Q: What does LDA give for the Ti-Pt compound TiPt8 (I4/mmm, #139)?
A: The calculated band gap is 0.00 eV.

Q: What does GGA-PBEsol give for the (11-20) surface of Rh2Co5 (R-3m) (5.1 Å film)?
A: The calculated band gap is 0.00 eV.

Q: What does HSE06 give for Br2 Cl2 Li2 Mn1 (Pmm2, #25)?
A: The calculated band gap is 4.56 eV.

Q: What does HISS give for a (1 0 0)-oriented surface of strontium silver gallium silicide (SrAg2GaSi) (I4mm, #107) (t_film = 6.7 Å)?
A: The calculated band gap is 0.00 eV.

Q: What does r2SCAN-L give for a (0 0 1)-oriented surface of cesium mercury fluoride (Cs2HgF4) (I4/mmm, #139) (t_film = 7.1 Å)?
A: The calculated band gap is 2.56 eV.

Task: estimate the HSE06 result for a (1 1 0)-oriented surface of Mg-Ta-Pd compound Mg3TaPd4 (P4/mmm, #123) (t_film = 4.1 Å).
Answer: calculated band gap 0.00 eV

Task: estimate the HSE06 result for the (001) surface of PuSb (Fm-3m) (12.3 Å film).
Answer: calculated band gap 0.00 eV

Q: What does HSEsol give for a 2D sheet of scandium indium sulfide (ScInS3) (P2_1/m, #11) (2L)?
A: The calculated band gap is 2.89 eV.

Task: estimate the revTPSS result for a (11-20)-oriented B1 C1 Li1 surface (P6_3/mmc, #194) (t_film = 5.5 Å).
Answer: calculated band gap 0.89 eV

Task: estimate the r2SCAN0 result for Ba3 In2 O5 Se1 (P4/mmm, #123).
Answer: calculated band gap 2.48 eV

Q: What does r²SCAN give for a (1 0 0)-oriented surface of Ti-Nb-Zn compound Ti2NbZn (I4/mmm, #139) (t_film = 3.9 Å)?
A: The calculated band gap is 0.00 eV.

Q: What does LDA give for the Ca-Ni-In compound CaNi2In2 (C2/m, #12)?
A: The calculated band gap is 0.00 eV.

Q: What does r²SCAN give for a (1 0 1)-oriented surface of Sc-Rh-Co compound Sc3RhCo2 (P4/mmm, #123) (t_film = 11.8 Å)?
A: The calculated band gap is 0.00 eV.

Q: What does HSE12s give for a (1 1 0)-oriented surface of calcium phosphide (CaP3) (C2/m, #12) (t_film = 10.6 Å)?
A: The calculated band gap is 0.00 eV.

Q: What does HSE06 give for a thin (110)-oriented layer of Pd-Zn-In compound Pd8ZnIn2 (≈12-Å-thick layer with the outermost In substituted by Tl, indices in the ordered crystal's lattice basis)?
A: The calculated band gap is 0.00 eV.

Task: estimate the HSE06@PBE result for the (100) surface of Cd3SSeTe (Imm2) (6.5 Å film).
Answer: calculated band gap 1.95 eV

Task: estimate the r²SCAN result for a (0 0 1)-oriented surface of barium gold selenide (Ba2AuSe) (Pmmn, #59) (t_film = 9.4 Å).
Answer: calculated band gap 0.00 eV

Task: estimate the HSE06 result for a (1 1 0)-oriented surface of La-Sc-Zn compound La3ScZn4 (P4/mmm, #123) (t_film = 4.9 Å).
Answer: calculated band gap 0.00 eV

Task: estimate the rev-vdW-DF2 result for a (110) film of YAuCuIn (about 10 Å thick).
Answer: calculated band gap 0.00 eV

Q: What does vdW-DF2 give for Sc2FeRu3C2P2 (Cm)?
A: The calculated band gap is 0.00 eV.

Task: estimate the PBE0 result for Ge1 Pb1 Se1 Sn2 Te3 (Pm, #6) (remark: doubtful).
Answer: calculated band gap 1.12 eV

Task: estimate the HSE03 result for lanthanum cobalt nickel nitride (La2CoNiN) (P4/mmm, #123).
Answer: calculated band gap 0.00 eV

Q: What does HISS give for a (0 1 0)-oriented surface of scandium silver fluoride (ScAgF4) (P2_1/c, #14) (t_film = 10.3 Å)?
A: The calculated band gap is 5.10 eV.

When MoGe2 (phase not stated) is measured, the band gap is 0 eV (metallic, no gap).
Q: What does PBEsol+DMFT give for beta-MoGe2 (I4/mmm, #139)?
A: The calculated band gap is 0.00 eV.

Task: estimate the HSE06 result for a (0 0 1)-oriented surface of Ni-In-Sn compound Ni4InSn6 (I-42m, #121) (t_film = 4.7 Å).
Answer: calculated band gap 0.00 eV

Task: estimate the HSEsol result for yttrium gallium tin germanide (Y4Ga2SnGe3) (Cm, #8).
Answer: calculated band gap 0.00 eV

Task: estimate the HSE06 result for a thin (111)-oriented layer of potassium vanadium bromide (K2VBr6) (≈12-Å-thick layer with the outermost K substituted by Rb, indices in the ordered crystal's lattice basis) (remark: doubtful).
Answer: calculated band gap 1.67 eV

Experimentally, bulk Ti2InN (Cr2AlC type, P63/mmc) has a band gap of 0 eV (a metal, no gap).
Task: estimate the HSE06 result for a (10-10)-oriented Ti2InN MAX phase surface (t_film = 5.3 Å).
Answer: calculated band gap 0.00 eV

Task: estimate the HSE12s result for a (0 1 0)-oriented surface of rubidium copper vanadium sulfide (Rb2CuVS4) (Fddd, #70) (t_film = 13.2 Å).
Answer: calculated band gap 1.91 eV

Task: estimate the OFR2 result for the W-Pd-Ir compound W6PdIr (Pm-3, #200).
Answer: calculated band gap 0.00 eV

Experiment gives WB2 (P63/mmc) a band gap of 0 eV (metallic, no gap).
Q: What does GGA-PBEsol give for AlB2-type WB2 (P6/mmm, #191)?
A: The calculated band gap is 0.00 eV.

In experiments on bulk Co (P63/mmc), the band gap is 0 eV (a metal, no gap).
Q: What does optPBE-vdW give for a (0001)-oriented Co surface (P6/mmm, #191) (t_film = 8.8 Å)?
A: The calculated band gap is 0.00 eV.